DFT results

PBE gives Sc2Pt3Sn3 in P63/mcm a V/N of 20.9 Å^3/atom.
r2SCAN predicts that Ni₂Si₃B in R3m has a V/N of 11.7 Å^3/atom.
r2SCAN predicts that K₂SnTe₅ in I4/mcm has a V/N of 35.8 Å^3/atom.
r2SCAN+U gives CsNiVF₆ in Imma a V/N of 15.5 Å^3/atom.
PBE predicts that SrVTe₃ in P6₃/mmc has a V/N of 30.4 Å^3/atom.
r2SCAN+rVV10 gives K₂FeGaO₄ in I4̄ a V/N of 15.1 Å^3/atom.
r2SCAN gives Ti₂ZnB₂ in Cmmm a V/N of 11.1 Å^3/atom.
r2SCAN+rVV10 predicts that FeO2H in P63/mmc has a V/N of 8.8 Å^3/atom. As measured, FeO2H (Cmc21) has a volume of 9.32 Å³/atom (diffraction).